Simulation summary

1. ordered WSe₀.₂₅S₁.₇₅ (space group Cm), -3.6% biaxial strain in the (100) plane, other dimensions held: PBE+D3(BJ) mean distance to the nearest neighbour 2.395 Å, shortest distance from W to its first shell of neighbours 2.382 Å, longest distance from W to its first shell of neighbours 2.509 Å
2. LiMnPO4 (space group Pnma), -2.4% biaxial strain in the (001) plane: PET-OMat-S (machine-learned potential) volume 11 Å³/atom [measured: unstrained LiMnPO4 (Pnma): volume = 10.81 Å³/atom (diffraction)]
3. KIr4O8 (space group I4/m), -1% biaxial strain in the (001) plane: GGA-PBE strain normal to the (001) plane 0.410 %
4. AlScAs₂ (space group P4/mmm): WC formation energy -0.8 eV/atom
5. CoRh (space group P3̄m1), -0.5% uniaxial strain along [11-20]: SevenNet-0 (machine-learned potential) energy relative to the unstrained cell 0.186 meV/atom, uniaxial stress, positive in tension -0.966 GPa
6. Ta2NbSi6 (space group C222), +1.2% uniaxial strain along [010]: DFT-LDA calculated band gap 0.0 eV
7. MgTaNbO6 (space group P-421m), -2.4% uniaxial strain along [001]: GGA-PBEsol energy relative to the unstrained cell 6.818 meV/atom, uniaxial stress, positive in tension -8.074 GPa
8. AlTi₂C MAX phase, at 6 GPa: GGA-PBE volume 13 Å³/atom
9. Al₂Ni₃Sb₂ (space group Cm), +1.2% shear strain between [001] and [010]: GGA-PBE density of states within about 0.2 eV of the Fermi level 0.419 states/eV per atom, energy relative to the unstrained cell 0.488 meV/atom, shear stress 0.789 GPa
10. GaIn₃Sc₂N₆ (space group Cm): PET-OMat-S (machine-learned potential) (remark: without LO-TO splitting) highest zone-center phonon 589 cm-1
11. Au₂SrSe₄ (space group I4₁/a): GGA-PBEsol (remark: doubtful: it includes the strain energy of another functional's geometry) formation energy -0.6 eV/atom
12. ordered Hg₀.₂₅Zn₀.₇₅S (space group Pm): WC calculated band gap 1.1 eV
13. cubic barium stannate (space group Pm3̄m): GGA-PBEsol electron effective mass 0.16 m_e [measured: BaSnO3 (cubic perovskite, Pm-3m): electron mass = 0.19 m_e (film, 1.6e+19 carriers per cm³, n-type doped)]
14. zinc selenide (ZnSe), +2% biaxial strain in the (111) plane: PBE0 calculated smallest direct gap 2.434 eV [measured: ZnSe (F-43m): band gap = 2.7 eV (p-type)]
15. zinc-blende GaN (space group F-43m): rev-vdW-DF2 (remark: without LO-TO splitting) highest zone-center phonon 530 cm-1 [measured: highest zone-centre phonon = 552 cm⁻¹]
16. PbTl2GeTe2, sheet, -1.2% uniaxial strain along a shortest lattice vector: GGA-PBEsol (remark: doubtful) density of states within about 0.2 eV of the Fermi level 0.040 states/eV per atom
17. triiron silicide (Fe₃Si) (space group Pm3̄m): GGA-PBEsol formation energy -0.3 eV/atom [measured: Fe3Si (Fm-3m): formation enthalpy = -93.8 kJ/mol (298 K)]
18. Nb₆CN₂ (space group P312): DFT-LDA density of states within about 0.4 eV of the Fermi level 0.370 states/eV per atom
19. SnZrO3 (space group Pm-3m), at 5 GPa: GGA-PBEsol Poisson's ratio (Hill average) 0.311, longitudinal speed of sound in a polycrystal 6.920 km/s, transverse speed of sound in a polycrystal 3.621 km/s, elastic Debye temperature 505.1 K
20. titanium nitride (TiN): PBE+D2 volume 10 Å³/atom [measured: volume = 9.51 Å³/atom (diffraction)]
21. In2PSb (space group R3m): GGA-PBE (remark: without LO-TO splitting) highest zone-center phonon 280 cm-1
22. Al₅C₃N (space group P6₃mc): PBEsol+D3(BJ) electron effective mass 0.34 m_e
23. VHfO₄ (space group Cmmm), +1.5% uniaxial strain along [001]: GGA-PBE density of states within about 0.2 eV of the Fermi level 0.433 states/eV per atom, spin polarisation near the Fermi level 100 %, largest spin moment on one atom 1.024 μB, energy relative to the unstrained cell 2.087 meV/atom, uniaxial stress, positive in tension 4.068 GPa
24. bcc antimony: DFT-LDA density of states within about 0.4 eV of the Fermi level 0.635 states/eV per atom